Computed values

formula & symmetry & case & method & remark & result & experimental value \\
\hline
monoclinic AgCNS & - & at 16 GPa & BLYP & - & mean electronic dielectric constant ε$_{∞}$ 7.050; n$_{∞}$ (orientational average) 2.655 & - \\
CsAlSeS & Ama2, no. 40 & - & DFT (r2SCAN) & - & mean Se–neighbor distance (2 nearest neighbors) 2.393 Å & - \\
YBiOS2 & Ima2 & - & r2SCAN+D3(BJ) & doubtful: it includes the strain energy of another functional's geometry & enthalpy of mixing ΔH$_{mix}$ from the Ibam end members Bi$_{2}$OS$_{2}$ and Y$_{2}$OS$_{2}$ -2.890 meV atom⁻¹ & - \\
MgAg$_{2}$SnSe$_{4}$ & I-42m, no. 121 & - & HSEsol & without LO-TO splitting & highest-frequency Γ mode without LO–TO splitting 284 cm^-1 & - \\
In$_{2}$SSe$_{2}$ & Cm, no. 8 & - & LAK & - & computed E$_{g}$ 1.0 eV & - \\
ZrTe & P4/nmm, no. 129 & - & DFT-LDA & - & cell volume per atom 23 Å³ per atom & ZrTe (P-6m2): volume 23.68 Å³/atom (diffraction) \\
Si4C3Ge & P-43m & at 3 GPa & LAK & - & D(E) averaged from about 0.2 eV below to about 0.2 eV above E$_{F}$ 0.107 states/eV per atom & - \\
BaMg2N2 & P-3m1 & - & DD-RSH-CAM & - & computed E$_{g}$ 2.1 eV & - \\
Ag$_{2}$NiSn & P4/mmm, no. 123 & in the unit cell of Cu$_{2}$NiSn & DFT (r2SCAN) & - & D(E) averaged from about 0.2 eV below to about 0.2 eV above E$_{F}$ 0.359 states/eV per atom; mean Fermi velocity ⟨v$_{F}$⟩ 8.550 10⁵ m/s; largest atomic spin magnetic moment 0.000 μ_B; Drude plasma energy ħω_p averaged over directions 7.594 eV; ħω_p,ab 7.939 eV; ħω_p,c 6.851 eV & - \\
Mg$_{6}$TiO$_{8}$ & Fm-3m, no. 225 & uniaxial [001] strain of +1.5% & DFT (PBEsol) & - & cell volume per atom 10 Å³ per atom & - \\
Ba2AsPS6 & R3 & - & rVV10 & - & softest optical mode frequency at q = 0 (negative if unstable) -54.79 cm^-1 & - \\
Ti$_{3}$TaAl$_{4}$ & C2/m, no. 12 & - & DFT (r2SCAN) & - & unit-cell edge length a 9.907 Å; b lattice parameter 5.624 Å; c-axis length 4.956 Å; theoretical density 5.565 g/cm3; mean NN distance 2.806 Å; angle between the a and c axes of the conventional cell 110.8 ° & - \\
V$_{4}$ZnGeC$_{2}$ & P-6m2, no. 187 & - & DFT-LDA & - & computed E$_{g}$ 0.0 eV & - \\
Li2TeBr6 & P-31m & - & DFT-LDA & - & ω$_{max}$(Γ) of the simulation cell 287.6 cm^-1 & - \\
Ba$_{2}$TaNO$_{3}$ & Cmcm, no. 63 & - & DFT-LDA & doubtful: it includes the strain energy of another functional's geometry & formation enthalpy -2.9 eV per atom & - \\
BaY$_{2}$ZnSe$_{5}$ & I4/mcm, no. 140 & - & DFT (r2SCAN) & - & electron effective mass m* 0.43 m_e & - \\
PdPt2Bi2 & R-3m & -1% biaxial strain in the (0001) plane & hybrid DFT (HSE06) & - & softest optical mode frequency at q = 0 (negative if unstable) 78.06 cm^-1 & - \\
In$_{3}$GaTeS$_{3}$ & Pm, no. 6 & - & r2SCAN+D3(BJ) & without LO-TO splitting & highest-frequency Γ mode without LO–TO splitting 338 cm^-1 & - \\
AuCu$_{4}$Sb & F-43m, no. 216 & - & hybrid DFT (HSE06) & - & formation enthalpy 0.0 eV per atom & - \\
NiV & Pm-3m & on the lattice of MoV & DFT (PBEsol) & - & D(E) averaged from about 0.2 eV below to about 0.2 eV above E$_{F}$ 1.646 states/eV per atom; mean Fermi velocity ⟨v$_{F}$⟩ 2.661 10⁵ m/s; spin polarisation near the Fermi level 21.87 %; largest atomic spin magnetic moment 1.352 μ_B & - \\
WPtAu & P4/nmm & - & hybrid DFT (HSE06) & - & formation enthalpy -0.1 eV per atom & - \\
Ga$_{3}$AlBP$_{5}$ & R3m, no. 160 & - & PET-MAD-S 1.6 (machine-learned potential) & - & formation enthalpy -0.4 eV per atom & - \\
SnSi$_{3}$ & Cm, no. 8 & - & DFT (PBEsol) & - & ω$_{max}$(Γ) of the simulation cell 464.2 cm^-1 & - \\
MnVCo$_{6}$Si$_{4}$ & C2/m, no. 12 & in the unit cell of MnVCo$_{6}$Ga$_{4}$ & DFT (r2SCAN) & - & net spin moment 0.8 μB per atom & - \\
gahnite (ZnAl$_{2}$O$_{4}$) & - & -1% biaxial strain parallel to (110) & DFT (r2SCAN) & - & cell volume per atom 9 Å³ per atom & unstrained ZnAl2O4 (Fd-3m): volume 9.44 Å³/atom (diffraction) \\
Bi$_{4}$As$_{2}$Se$_{3}$S & Cm, no. 8 & - & DFT (PBEsol) & - & polycrystalline transverse sound velocity 1.623 km s⁻¹; Debye temperature from elastic wave velocities 180.7 K & - \\
YNaSTe & Cmmm, no. 65 & - & DFT (r2SCAN) & - & electron effective mass m* 0.38 m_e & - \\
Ca$_{2}$RuPt$_{3}$ & R-3m, no. 166 & - & optB88-vdW & - & D(E) averaged from about 0.4 eV below to about 0.4 eV above E$_{F}$ 0.792 states/eV per atom & - \\
Al$_{2}$SSe$_{2}$ & I4$_{1}$md, no. 109 & - & PET-OMAD-S+D3(BJ) (machine-learned potential) & - & Debye temperature from elastic wave velocities 262.6 K & - \\
NaZnSO$_{4}$F & C2/c, no. 15 & - & DFT (PBEsol) & - & formation enthalpy -1.8 eV per atom & - \\
CeAg2Ga & Fm-3m & - & hybrid DFT (HSE06) & - & formation enthalpy -0.5 eV per atom & - \\
BaSrZr2O6 & Imm2 & - & HISS & - & electron effective mass m* 0.60 m_e & - \\